We ran WC on the (1 0 1) surface plane of TiBrCl (P4/nmm) (10.8 Å slab) and found that its valence band maximum below the vacuum level is 4.51 eV.
When Fe3InC (Pm-3m) is calculated with DFT (PBEsol), the mean density of states in a window of roughly ±0.4 eV centred on E_F is 1.007 states/eV per atom, the spin polarization near the Fermi level is -38.66 %, the Voigt–Reuss–Hill shear modulus is 110.4 GPa, the Hill Young's modulus E_H is 285.4 GPa, the elastic tensor component C11 is 426.1 GPa and the elastic tensor component C12 is 131.2 GPa.
We ran DFT (PBEsol) on HfPdAl (F-43m) (remark: doubtful) and found that its mean density of states in a window of roughly ±0.4 eV centred on E_F is 1.124 states/eV per atom.
We ran RPBE on Ba_Sr in cubic SrTiO3 (site fraction 1/8) (remark: doubtful: it includes the strain energy of another functional's geometry) and found that its ΔE_sub is 0.46 eV.
We ran DFT (r2SCAN) on HfZrN2 (P4/mmm) and found that its volume per atom is 11.8 Å³/atom.
When Cu2CdSn (P-6m2) is calculated with MACE-MPA-0 (machine-learned potential), the volume per atom is 19.2 Å³/atom.
When Mg substituting for Mn in CuMnO2 (C2/m) (1 in 9) is calculated with DFT (LDA) (remark: not the ground state; doubtful: it includes the strain energy of another functional's geometry), the ΔE_sub is -3.54 eV.
When ordered Hf0.5Ti0.5Ge (Amm2) is calculated with DFT (LDA), the unit cell dimension a is 7.421 Å, the b is 3.759 Å, the c is 4.719 Å, the ρ is 9.377 g cm⁻³, the ⟨d_NN⟩ is 2.614 Å and the min. internuclear distance is 2.581 Å.
When H_i^{0} in W (relative to the pure elements, supercell of 32 atoms) is calculated with rSCAN (remark: doubtful: it includes the strain energy of another functional's geometry), the formation energy E_f is 0.92 eV.
When the (0 0 1) surface plane of orthorhombic PtGe (9.2 Å slab) is calculated with SCAN (remark: doubtful: it includes the strain energy of another functional's geometry), the surface energy γ is 1.32 J m-2.
When the (1 0 1) surface plane of PdPb2 (I4/mcm) (4.4 Å slab) is calculated with DFT (r2SCAN), the work function φ is 4.12 eV.
We ran DFT (PBEsol) on NiCuAl (Imm2) and found that its mean density of states in a window of roughly ±0.2 eV centred on E_F is 0.486 states/eV per atom and its average Fermi velocity is 6.077 10⁵ m/s.
When HfSiGe (F222) is calculated with SevenNet-0 (machine-learned potential), the volume per atom is 16.9 Å³/atom.
We ran DFT (PBE) on FeB-type TiB and found that its volume per atom is 10.7 Å³/atom. As measured, it has a volume of 10.67 Å³/atom (diffraction).
When Zn_In in ScInSi2O7 (C2) (site fraction 1/4) is calculated with DFT (r2SCAN), the total magnetization of the cell is 1 μB and the highest spin moment of any atom is 0.134 μB.
We ran DFT (r2SCAN) on the (100) surface of Ti2GeSi3 (C2) (6.3 Å film) and found that its work function φ is 4.25 eV.
We ran DFT (PBE) on In2GaSbAs2 (P3m1) and found that its formation energy per atom is -0.23 eV/atom.
When GeBiSbTe4 (R3m) is calculated with DFT (LDA), the Voigt–Reuss–Hill shear modulus is 27.31 GPa, the Hill Young's modulus E_H is 67.36 GPa, the elastic tensor component C11 is 86.74 GPa, the elastic tensor component C12 is 21.82 GPa, the elastic tensor component C13 is 28.40 GPa and the elastic tensor component C33 is 54.64 GPa.
We ran DFT (r2SCAN) on the (1 1 0) surface plane of VCoSi (F-43m) (11.5 Å slab) and found that its valence band maximum below the vacuum level is 4.48 eV.
We ran DFT (PBEsol) on V_Ba^{0} in Ba2BiSb2 (C2/m) (relative to the pure elements, supercell of 25 atoms) and found that its formation energy E_f is 3.27 eV.
We ran PBE0@PBE on the (0 1 0) surface plane of HfSiO4 (Cmmm) (13.0 Å slab) and found that its theoretical electronic band gap is 4.14 eV. Measurements on bulk HfSiO4 (amorphous) find a band gap of 6.0 eV.
When the (110) surface of TaNiSi (F-43m) (6.0 Å film) is calculated with WC (remark: doubtful: it includes the strain energy of another functional's geometry), the surface energy γ is 2.32 J m-2.
When Cu_Li^{0} (site 2 of 2) in Li2CuMoWO8 (P1) (supercell of 26 atoms) is calculated with HSE03 (remark: doubtful), the theoretical widest DOS gap near the Fermi level E_F is 2.260 eV.
When the (11-20) surface plane of NaSbSeTe (R3m) (4.2 Å slab) is calculated with HSE06@PBE, the theoretical minimum direct band gap is 2.360 eV.
When the (1 1 1) surface plane of Pd (9.0 Å slab) is calculated with DFT (PBEsol), the surface energy γ is 1.64 J m-2. Experiment gives Pd (fcc, Fm-3m) a mean surface energy of 2.1 J/m².
When an isolated sheet of HfSn2S4Se2 is calculated with DFT (PBE), the unit cell dimension a is 3.731 Å, the b is 19.54 Å and the out-of-plane distance between the outermost atoms is 3.199 Å.
When TiCo2NiSi2 (Pmc21) is calculated with DFT (PBEsol), the unit cell dimension a is 3.516 Å, the b is 7.563 Å and the c is 5.158 Å.
We ran HSE06@PBE on Sb2SSeTe (R3m) and found that its theoretical electronic band gap is 0.79 eV.
We ran PET-OMat-S+D3(BJ) (machine-learned potential) on an isolated sheet of MoSeTe (P-3m1) (3L) and found that its cleaving energy is 0.59 J m-2.
When TiMoSi2 (Pmn21) is calculated with DFT (PBEsol), the unit cell dimension a is 3.935 Å, the b is 5.995 Å, the c is 4.822 Å, the ρ is 5.840 g cm⁻³, the ⟨d_NN⟩ is 2.502 Å and the min. internuclear distance is 2.491 Å.
When C_N (next to 3 Ge and 1 Si) in SnGe4SiN8 (C2/m) (C doping level: 6.25%) is calculated with DFT (PBEsol), the unit cell dimension a is 10.16 Å, the b is 5.829 Å, the c is 5.929 Å, the average distance from the dopant site to its 4 nearest neighbors is 2.031 Å and the relative change in volume per atom is 0.896 %.
We ran PBE+D3 on InGa3Se3S (P3m1) and found that its theoretical widest DOS gap near the Fermi level E_F is 0.548 eV and its theoretical energy separation between the highest filled and lowest empty states is 0.548 eV.